Calculations on ZrTiCo (Pnma) with r2SCAN meta-GGA yield a density of 6.63 g/cm³, an energy above competing phases of 43 meV/atom, a cohesive energy of 5.26 eV/atom and a states at Fermi level of 0.87 per eV per atom.
With r2SCAN meta-GGA, we obtain for wurtzite-derived Zn₃WN₄ a lattice thermal conductivity in its best direction at 300 K by the Boltzmann equation in r2SCAN of 41.30 W/(m K).
With HSE06 hybrid DFT, we obtain for Zn3(AsO4)2 (P21/c) a volume of 14 Å³/atom. As measured, Zn3(AsO4)2 (P21/c) has a volume of 13.25 Å³/atom (diffraction).
Calculations on α-strontium pyrovanadate with r2SCAN meta-GGA (remark: without LO-TO splitting) yield a top optical phonon of 948 cm-1.
Calculations on Cd2Mn3O8 (C2/m) (temperature: 300, mass of: Cd, mass: 300.0) with Boltzmann equation in r2SCAN+U, with Cd's mass set to 300 (remark: without scattering by spins) yield a lattice thermal conductivity along b at 300 K by the Boltzmann equation in r2SCAN+U, with one element's mass changed of 8.10 W/(m K) and a lattice thermal conductivity along c at 300 K by the Boltzmann equation in r2SCAN+U, with one element's mass changed of 10.16 W/(m K).
With r2SCAN meta-GGA, we obtain for the (001) surface plane of lithiotantite (LiTa₃O₈) an ionization energy of 8.9 eV.
Calculations on Cu(IO3)2 (P21) with r2SCAN+U with independent particles and r2SCAN+U's gap yield a spread of the onset of absorption between polarisations of 0.11 eV, an electronic permittivity by independent particles of 4.72, an absorption coefficient at 589 nm of 0.00 per μm and a limiting solar efficiency of a film 50 nm thick of 5.7 %.
Calculations on Ca3SiO5 (P63mc) with r2SCAN meta-GGA yield a lattice thermal conductivity along a at 300 K by the Boltzmann equation in r2SCAN of 3.54 W/(m K), a lattice thermal conductivity along b at 300 K by the Boltzmann equation in r2SCAN of 3.54 W/(m K), a lattice thermal conductivity along c at 300 K by the Boltzmann equation in r2SCAN of 3.58 W/(m K), a free path beyond which half of the heat is carried at 300 K by the Boltzmann equation in r2SCAN of 16.3 nm, a mean lattice thermal conductivity with one isotope of each element at 300 K by the Boltzmann equation in r2SCAN of 3.58 W/(m K) and a share of the heat-carrying phonons' scattering that is by four-phonon collisions at 300 K by the Boltzmann equation in r2SCAN of 9.6 %.
With r2SCAN meta-GGA, we obtain for a (110)-oriented MgCdZn₂O₄ surface (Pmn2₁) an ionization energy of 6.0 eV.
Calculations on Cs2Li2TiO4 (P-1) with HSE06 hybrid DFT yield a theoretical band gap of 5.7 eV.
With G0W0 with spin-orbit coupling, we obtain for Al₅As₃S₃ (Cm) a theoretical band gap of 2.8 eV.
Calculations on Al2GeTe (I-42d) with HSE06, on the structure from HSEsol yield an electronic permittivity in HSE06 of 9.80.